{"compound": "NbTa2K3O9", "space_group": "P4/mmm", "method": "PBEsol", "lowest ω_opt(Γ) (< 0 if imaginary) [1/cm]": -167.3, "orientationally averaged electronic relative permittivity εr,∞": 5.855}
{"compound": "RuMnAs", "space_group": "P-62m", "method": "PBEsol", "V/N [Å³ per atom]": 14.2, "experiment": "volume 14.76 Å³/atom (diffraction)"}
{"compound": "hcp copper", "system": "(0001) plane strained biaxially by -1%", "method": "PET-OMAD-S (machine-learned potential)", "V/N [Å³ per atom]": 11.2, "experiment": "unstrained Cu (Fm-3m): volume 11.83 Å³/atom (diffraction)"}
{"compound": "GeScBiTe4", "space_group": "I-4m2", "system": "+1% uniaxial strain along [001]", "method": "PET-MAD-S 1.6 (machine-learned potential)", "V/N [Å³ per atom]": 32.4}
{"compound": "rock-salt HfN", "space_group": "Fm-3m", "method": "r²SCAN", "V/N [Å³ per atom]": 11.5, "experiment": "volume 11.53 Å³/atom (diffraction)"}
{"compound": "SnZrSe4", "system": "two-dimensional crystal, εyy = +4.8%, other strain components zero, y in-plane and ⊥ shortest lattice vector", "method": "PBEsol", "calculated VBM–CBM gap [eV]": 0.00}
{"compound": "phenacite-type germanium nitride", "method": "PBE", "heat of formation [eV/atom]": 0.00, "experiment": "Ge3N4 (phase not stated): formation enthalpy -15.1 kcal/mol (298 K)"}
{"compound": "Nb2TaCN2", "space_group": "Cm", "method": "PBE", "heat of formation [eV/atom]": -0.88}
{"compound": "HgZnSTe", "space_group": "P3m1", "system": "-0.75% biaxial strain in the (0001) plane", "method": "Stillinger-Weber (force field)", "V/N [Å³ per atom]": 26.4}
{"compound": "ordered W0.25Mo0.75S2", "space_group": "P-6m2", "system": "ε_[11-20] = +0.75%, uniaxial", "method": "LDA", "remark": "doubtful", "effective mass of electrons [m0]": 0.59}
{"compound": "Bi2RuFeO6", "space_group": "R3", "method": "PET-OMat-S (machine-learned potential)", "polycrystalline shear modulus in the Voigt-Reuss-Hill approximation [GPa]": 33.12, "modulus of elasticity (Hill average) [GPa]": 89.78, "elastic stiffness c11 [GPa]": 187.1, "elastic stiffness c12 [GPa]": 127.6, "elastic stiffness c13 [GPa]": 70.48, "elastic stiffness c33 [GPa]": 102.7}
{"compound": "MgIn2GeO6", "space_group": "P-6m2", "system": "at 6 GPa", "method": "HSE06@PBE", "calculated VBM–CBM gap [eV]": 1.65}
{"compound": "TiSi3C4", "space_group": "Pmm2", "method": "rev-vdW-DF2", "heat of formation [eV/atom]": 0.45}
{"compound": "GaS", "space_group": "P63/mmc", "system": "started as NiAs type", "method": "PBE+D4", "V/N [Å³ per atom]": 17.7}
{"compound": "PtSnS4", "space_group": "P-3m1", "system": "using the SnPtSe4 cell parameters", "method": "rVV10", "average nearest-neighbor distance [angstrom]": 2.591, "mean S-site bond distance (CN = 3) [angstrom]": 2.591}
{"compound": "GeSSe", "space_group": "P3m1", "method": "PBE+D3(BJ)", "density [g/cm^3]": 4.915, "average nearest-neighbor distance [angstrom]": 2.479, "a-axis length [angstrom]": 3.504, "unit-cell parameter c [angstrom]": 11.67, "mean Ge-site bond distance (CN = 6) [angstrom]": 2.494, "experiment": "GeSSe (α): density 4 g/cm³"}
{"compound": "BiSb3SeTe5", "space_group": "Imm2", "system": "(001) plane strained biaxially by +0.75%", "method": "vdW-DF-cx", "average DOS within approximately ±0.2 eV of the Fermi level [states/eV per atom]": 0.573}
{"compound": "TiAlSrLaO6", "space_group": "F-43m", "method": "PBEsol", "polycrystalline Poisson's ratio ν (Hill average)": 0.242, "isotropic aggregate VP [km s⁻¹]": 7.785, "transverse wave speed cT in a polycrystalline solid [km s⁻¹]": 4.539, "elastic Debye temperature θD [K]": 669.4}
{"compound": "CuYTe2", "space_group": "P3m1", "system": "(10-10) in-plane biaxial strain of +2.4%, no out-of-plane cell relaxation", "method": "PBE", "calculated VBM–CBM gap [eV]": 0.50, "experiment": "unstrained CuYTe2 (low-temperature trigonal, P-3m1): band gap 0.6 eV (ceramic)"}
{"compound": "MgGeN2 (magnesium germanium nitride)", "space_group": "P3m1", "method": "r2SCAN+D3(BJ)", "remark": "doubtful", "orientationally averaged effective hole mass (harmonic average) [m0]": 0.662}
{"compound": "CrSb (chromium antimonide)", "space_group": "P6_3/mmc", "system": "at a pressure of 7.5 GPa", "method": "PBEsol", "average DOS within approximately ±0.2 eV of the Fermi level [states/eV per atom]": 0.559, "average band velocity magnitude at EF [10⁵ m/s]": 4.449, "spin polarisation near the Fermi level [%]": 17.68, "largest local spin magnetic moment μ_spin [Bohr magnetons]": 2.553, "experiment": "CrSb (B8_1 (NiAs type), P63/mmc) at ambient pressure: ordered moment 2.7 μB (for Cr, given as 2S, below Neel point, neutron diffraction)"}
{"compound": "ordered Hf0.5Zr0.5O2", "space_group": "Pc", "system": "(001) plane strained biaxially by +1.5%", "method": "PBE", "a-axis length [angstrom]": 5.244, "unit cell dimension b [angstrom]": 5.295, "unit-cell parameter c [angstrom]": 5.293, "density [g/cm^3]": 7.665, "average nearest-neighbor distance [angstrom]": 2.110, "minimum first-shell coordination distance d_min of Zr [angstrom]": 2.083}
{"compound": "LaNbO4 (lanthanum niobate)", "space_group": "I4_1/a", "method": "CHGNet 0.3.0 (machine-learned potential)", "V/N [Å³ per atom]": 14.5, "experiment": "LaNbO4 (C2/c): volume 13.95 Å³/atom (diffraction)"}
{"compound": "TaScMg2O6", "space_group": "Pmm2", "method": "PBE", "remark": "without LO-TO splitting", "highest phonon wavenumber at q = 0 (without LO–TO splitting) [1/cm]": 831}
{"compound": "Hf2CN", "space_group": "Pmmm", "method": "TPSS", "average DOS within approximately ±0.4 eV of the Fermi level [states/eV per atom]": 0.220}
{"compound": "CdCl2-type nickel chloride", "system": "(0001) plane strained biaxially by -2%", "method": "PBE+D3(BJ)", "V/N [Å³ per atom]": 19.0, "experiment": "unstrained NiCl2 (R-3m): volume 20.31 Å³/atom (diffraction)"}
{"compound": "2H-copper indium oxide", "system": "ε_[0001] = +1%, uniaxial", "method": "PET-OMAD-S (machine-learned potential)", "lowest ω_opt(Γ) (< 0 if imaginary) [1/cm]": 31.83}
{"compound": "Cr3Si", "space_group": "Pm-3n", "system": "at 16 GPa", "method": "optB88-vdW", "V/N [Å³ per atom]": 10.8, "experiment": "Cr3Si (Pm-3n) at ambient pressure: volume 11.81 Å³/atom (diffraction)"}
{"compound": "SnFe2PbO6", "space_group": "R3", "system": "+2.25% shear, axes [1-100] and [11-20]", "method": "PBE", "largest local spin magnetic moment μ_spin [Bohr magnetons]": 3.748, "elastic strain energy [meV per atom]": 1.134, "shearing stress (τ) [GPa]": 1.307}
{"compound": "YMoSe3", "space_group": "P3m1", "system": "+3.6% biaxial strain in the (0001) plane", "method": "LDA", "average DOS within approximately ±0.2 eV of the Fermi level [states/eV per atom]": 0.888, "spin polarisation near the Fermi level [%]": -19.86, "largest local spin magnetic moment μ_spin [Bohr magnetons]": 0.686}
{"compound": "Ba2TiSnO6", "space_group": "P4/mmm", "system": "-3% biaxial strain in the (110) plane", "method": "PBEsol", "remark": "doubtful", "elastic strain energy [meV per atom]": 27.72}
{"compound": "NiCoGeSi", "space_group": "P2_1", "system": "(100) plane strained biaxially by -1%", "method": "PBEsol", "V/N [Å³ per atom]": 11.4}